DFT results

At the MACE-MPA-0+D3(BJ) (machine-learned potential) level, Mg2CdZnO4 (space group Cm) (-0.5% biaxial strain in the (001) plane) shows a volume of 12.9 Å³/atom.
At the MACE-MPA-0 (machine-learned potential) level, Pt8SnGe (space group C2/m) shows a volume of 17.4 Å³/atom.
According to TM, ScAlO3 (space group R-3) has a volume of 10.1 Å³/atom. In experiments on ScAlO3 (Pnma), the volume is 9.30 Å³/atom (293 K, diffraction).
According to PBEsol, tetragonal Zr<sub>2</sub>PdZn (space group P4/mmm, tetragonal) has a volume of 17.9 Å³/atom.
At the PET-OMat-S (machine-learned potential) level, Ru7Al (space group Fm-3m) shows a volume of 13.9 Å³/atom.
At the r2SCAN level, tetragonal MgMoCu<sub>2</sub> (space group P4/mmm, tetragonal) shows a volume of 14.1 Å³/atom.
At the TM level, hexagonal TaInS<sub>2</sub> (space group P-6m2, hexagonal) shows a volume of 20.3 Å³/atom.
At the HISS level, hexagonal Mg<sub>2</sub>PtZn (space group P6<sub>3</sub>/mmc, hexagonal) shows a volume of 17.8 Å³/atom.
At the PET-OMAD-S (machine-learned potential) level, zinc-blende CdTe (space group F-43m, cubic) shows a volume of 34.3 Å³/atom. When CdTe (F-43m) is measured, the volume is 34.01 Å³/atom (diffraction).
At the PBEsol level, trigonal NaCu<sub>3</sub>S<sub>2</sub> (space group P-3m1, trigonal) shows a volume of 20.0 Å³/atom.
According to LDA, orthorhombic YRhPtPd (space group Pmmm, orthorhombic) has a volume of 16.0 Å³/atom.
According to PBEsol, trigonal TaGe (space group P3m1, trigonal) has a volume of 17.2 Å³/atom.
According to r2SCAN+rVV10, NaYIn2I6 (space group R3) has a volume of 41.4 Å³/atom.
According to SevenNet-l3i5+D3(BJ) (machine-learned potential), orthorhombic GeSSe (space group Cmmm, orthorhombic) (remark: doubtful: it relaxed to a cell whose proportions differ from the given one's by over 8%) has a volume of 25.3 Å³/atom.
According to SCAN+rVV10, cubic KTaO<sub>3</sub> has a volume of 12.6 Å³/atom. As measured, KTaO3 (Pm-3m) has a volume of 12.69 Å³/atom (298 K, diffraction).
According to PET-OMAD-S (machine-learned potential), tetragonal NiRhSi<sub>4</sub> (space group P4/mmm, tetragonal) has a volume of 13.9 Å³/atom.
According to r2SCAN+rVV10, C54 TiSi<sub>2</sub> (space group Fddd, orthorhombic) ((100) plane strained biaxially by -0.8%) has a volume of 13.7 Å³/atom. In experiments on unstrained TiSi2 (Fddd), the volume is 14.14 Å³/atom (diffraction).
At the r2SCAN level, CaRhGa (space group P4/nmm) shows a volume of 21.1 Å³/atom.
According to mBEEF, Ba2GaSi3 (space group Pmm2) has a volume of 25.7 Å³/atom.
At the rev-vdW-DF2 level, MoSeTe (space group R3m) (-1.5% biaxial strain in the (0001) plane) shows a volume of 22.4 Å³/atom.
According to TM, α-MgH<sub>2</sub> (P = 3 GPa) has a volume of 9.3 Å³/atom. Experiment gives MgH2 (P42/mnm) at ambient pressure a volume of 10.27 Å³/atom (diffraction).
According to r2SCAN+D3(BJ)-ATM, orthorhombic ZnAl<sub>2</sub>O<sub>4</sub> (space group Cmcm, orthorhombic) has a volume of 8.6 Å³/atom. As measured, ZnAl2O4 (Fd-3m) has a volume of 9.44 Å³/atom (diffraction).
According to LDA, tetragonal Rb<sub>2</sub>PoBr<sub>6</sub> (space group I4/m, tetragonal) has a volume of 32.9 Å³/atom.
According to GFN1-xTB (tight binding), cubic Pt (space group Fm-3m, cubic) ((110) plane strained biaxially by +0.5%) has a volume of 17.2 Å³/atom. Experimentally, unstrained Pt (Fm-3m) has a volume of 15.09 Å³/atom (diffraction).